First-principles data

Nd6Cu2Al10H in P-6, #174, spin-restricted by r2SCAN meta-GGA → volume per atom 20.9 A^3/atom
rock-salt zirconium monosulfide by r2SCAN+rVV10 → volume per atom 17.7 A^3/atom [measured: ZrS (P4/nmm): volume = 19.88 Å³/atom (diffraction)]
AcP in Fm-3m by r2SCAN+rVV10 → volume per atom 31.1 A^3/atom
L12 LiAu3 by DFT (PBE) → volume per atom 16.7 A^3/atom [measured: volume = 15.68 Å³/atom (diffraction)]